DFT results

Crystal	Symmetry	System	Theory	Remark	Result	expt.
Zn3CdSe3Te	No. 44	-	GGA-PBEsol	-	orientationally averaged effective hole mass (harmonic average) 0.190 m0; E − E(R3m ordering) 2.449 meV per atom	-
cesium cobalt sulfide CsCoS2	No. 71	-	r²SCAN	-	longest Co–X distance (X = first-shell neighbor) 2.220 angstrom	-
AuLaOS	No. 67	-	GW (G₀W₀@HSE06)	-	calculated smallest direct gap 1.614 eV	-
NiSe2 (nickel diselenide)	No. 205	-	rVV10	-	average DOS within approximately ±0.4 eV of the Fermi level 0.686 states/eV per atom	-
cinnabar (HgS)	P3221	+1.5% biaxial strain in the (11-20) plane	r²SCAN+D3(BJ)	-	volume 24.6 Å³/atom	unstrained HgS (P3221): volume 23.55 Å³/atom (diffraction)
strontium lanthanum iron oxide Sr2LaFe3O9	No. 164	+1% equibiaxial strain in (0001)	GGA-PBEsol	-	magnetic moment 0.65 μB per atom	-
C26H10F4S4	No. 14	at a pressure of 1.5 GPa	r²SCAN+D3(BJ)	-	longest S–X distance (X = first-shell neighbor) 1.757 angstrom; volume change -8.013 %	-
cerium zinc nickel nitride Ce2ZnNiN	No. 123	-	HSE	-	volume 17.9 Å³/atom	-
UO2Br	Cmcm	-	optB86b-vdW+U	-	volume 21.3 Å³/atom	volume 20.63 Å³/atom (diffraction)
LiZrRhSn	F-43m	-	HSE	-	calculated VBM–CBM gap 1.82 eV	-
GaB4As3PSb	No. 1	-1% equibiaxial strain in (100)	GGA-PBEsol	-	orientationally averaged effective hole mass (harmonic average) 0.226 m0; ΔE vs. the undeformed cell 2.771 meV per atom; average in-plane stress (tensile positive) -2.859 GPa	-
copper zinc oxide Cu2ZnO4	No. 88	biaxially strained by +2.4% in the (001) plane, cell otherwise fixed	r²SCAN	-	ΔE vs. the undeformed cell 11.04 meV per atom; average in-plane stress (tensile positive) 7.521 GPa	-
InAl3SbAs3	Pmm2	-	GGA-PBEsol	without LO-TO splitting	maximum zone-center phonon frequency (no LO-TO splitting) 359 1/cm	-
Ti2Nb4Ni9 intermetallic	No. 2	-	MACE-MPA-0 (machine-learned potential)	-	Voigt–Reuss–Hill shear modulus 57.39 GPa; Hill-averaged Young's modulus 154.7 GPa; E − E(Cm ordering) 0.878 meV per atom; polycrystalline Poisson's ratio ν (Hill average) 0.348; polycrystalline longitudinal sound velocity 5.482 km s⁻¹; isotropic aggregate V_S 2.648 km s⁻¹	-
Hf3ZrC2S2	P-6m2	P-6m2 order with 15% unlike pairs	r²SCAN-L	doubtful: it includes the strain energy of another functional's geometry	enthalpy of formation -1.48 eV per atom	-
CIF3 (trifluoroiodomethane)	No. 36	-0.75% equibiaxial strain in (010)	rev-vdW-DF2	-	volume 20.1 Å³/atom	-
Sc2CoGa	P4/mmm	-	LDA	-	bulk elastic modulus 113 GPa	-
Pt5CuSi	P4/mmm	-	SG4	-	lowest optical-branch frequency at the BZ center (negative for an imaginary mode) 61.69 1/cm	-
Ba3Fe2SnO9	P-3m1	-	GGA-PBEsol	-	magnetic moment 0.53 μB per atom	-
CaPdO3	P63/mmc	-	SevenNet-0 (machine-learned potential)	-	volume 12.8 Å³/atom	-
C5H9NO3S	No. 1	-	LC-ωPBE	-	calculated smallest direct gap 11.56 eV	-
nickel palladium telluride NiPd3Te6	No. 160	-	MACE-MPA-0 (machine-learned potential)	-	volume 24.3 Å³/atom	-
cadmium manganese telluride CdMnTe2	No. 160	-	LDA	not the ground state	maximum local spin moment 4.716 μ_B	-
Ni2CuAl4 intermetallic	No. 12	-	PBEsol+DMFT	-	largest screened d-shell local moment in the paramagnetic phase 0.003 μ_B; largest instantaneous d-electron local moment 0.929 μ_B; quasiparticle mass enhancement 1.107	-